First-principles data

Calculations on GdCo5 (P6/mmm) with PBEsol (remark: not the ground state) yield an average volume per atom of 13.2 Å³ per atom. In the lab, it shows a volume of 14.16 Å³/atom (diffraction).
With r2SCAN, we obtain for MgMnAu2 (Fm-3m, #225) an average volume per atom of 16.9 Å³ per atom.